DFT results

When CoAl2 [P-3m1] (spins ferromagnetic) is calculated with LDA, the bulk modulus is 128 GPa. We ran GGA-PBE on B2 RuSc [Pm-3m, cubic] and found that its bulk modulus is 144 GPa. When diamond cubic Si [Fd-3m] is calculated with LDA, the bulk modulus is 96 GPa. As measured, Si (Fd-3m) has a bulk modulus of 97.8 GPa (single crystal, 293 K, from single-crystal elastic constants). When Na2VF6 [P-31m] is calculated with PET-OMat-S (machine-learned potential), the bulk modulus is 42 GPa. When IrHfSi2 [Pmn21, orthorhombic] is calculated with PET-MAD-S 1.6 (machine-learned potential), the bulk modulus is 171 GPa. When Ru3Mo [Pm-3m, cubic] is calculated with MACE-MPA-0 (machine-learned potential), the bulk modulus is 291 GPa. We ran MACE-MPA-0 (machine-learned potential) on Mg2CdZnSe4 [R-3m] and found that its bulk modulus is 63 GPa. When Al2TeSe [R3m, rhombohedral] is calculated with PBE+D3(BJ), the bulk modulus is 28 GPa. When Cd2SeTe [P-4m2, tetragonal] is calculated with bond-order (force field), the bulk modulus is 44 GPa. We ran MACE-MPA-0 (machine-learned potential) on MoNbN2 [P3m1, trigonal] and found that its bulk modulus is 187 GPa. When SnS2O6 [Pa-3, cubic] is calculated with MACE-MPA-0 (machine-learned potential), the bulk modulus is 59 GPa. When rock-salt thallium(I) bromide is calculated with GGA-PBE, the bulk modulus is 16 GPa. When TlBr (Pm-3m) is measured, the bulk modulus is 22.46 GPa. When CsCl-type CoBe is calculated with MACE-MPA-0 (machine-learned potential), the bulk modulus is 170 GPa. We ran PET-MAD-S 1.6 (machine-learned potential) on AlInO3 [P63/mmc, hexagonal] (in the unit cell of InGaO3) and found that its bulk modulus is 161 GPa. When HgCd4S5 [P3m1, trigonal] is calculated with Stillinger-Weber (force field), the bulk modulus is 62 GPa. We ran PET-OMAD-S+D3(BJ) (machine-learned potential) on Cd4SeTe3 [Pmm2, orthorhombic] and found that its bulk modulus is 48 GPa. When Bi2S3 (bismuth(III) sulfide) [R-3m, rhombohedral] (in the unit cell of Bi2Se3) is calculated with PBE+D3(BJ), the bulk modulus is 13 GPa. Measurements on unstrained Bi2S3 (Pnma) find a bulk modulus of 36.6 GPa. We ran GGA-PBEsol on SnHfGe2O8 [Cmm2, orthorhombic] and found that its bulk modulus is 214 GPa. When MnFe3 [R-3m] is calculated with PET-OMat-S (machine-learned potential), the bulk modulus is 170 GPa. When cubic CsGeCl3 [Pm-3m] is calculated with CHGNet 0.3.0 (machine-learned potential), the bulk modulus is 31 GPa. We ran PET-OMAD-S (machine-learned potential) on SnSc6B2Sb [P4/mmm, tetragonal] and found that its bulk modulus is 86 GPa. We ran PET-MAD-S 1.6 (machine-learned potential) on α-cristobalite-like carbon dioxide and found that its bulk modulus is 142 GPa. As measured, CO2 (Pa-3) has a bulk modulus of 8 GPa (from measured speeds of sound). When Cd3Mg3SSe5 [P3m1] is calculated with SevenNet-l3i5+D3(BJ) (machine-learned potential), the bulk modulus is 50 GPa. We ran GGA-PBEsol on PbLi3 [Fm-3m, cubic] and found that its bulk modulus is 28 GPa. We ran LDA on Ba4ICl7 [Pm] and found that its bulk modulus is 41 GPa. We ran PET-OMAD-S (machine-learned potential) on GaZn3N [Pm-3m, cubic] and found that its bulk modulus is 98 GPa. We ran GGA-PBE on GaP [R-3m] and found that its bulk modulus is 65 GPa. In the lab, GaP (zincblende, F-43m) shows a bulk modulus of 88 GPa. We ran LDA on RhW [P-6m2, hexagonal] and found that its bulk modulus is 333 GPa. We ran vdW-DF-cx on ZnCdTe2 [P3m1, trigonal] and found that its bulk modulus is 46 GPa. When AlP (aluminium phosphide) [P-6m2, hexagonal] is calculated with r²SCAN, the bulk modulus is 96 GPa. Experiment gives AlP (F-43m) a bulk modulus of 95 GPa. When rock-salt HfC [Fm-3m] (at 3 GPa) is calculated with GGA-PBEsol, the bulk modulus is 268 GPa. As measured, HfC (Fm-3m) at ambient pressure has a bulk modulus of 241 GPa (298 K). We ran SevenNet-l3i5 (machine-learned potential) on MnNa4Te2Cl2 [I4/mmm, tetragonal] (remark: not the ground state) and found that its bulk modulus is 18 GPa.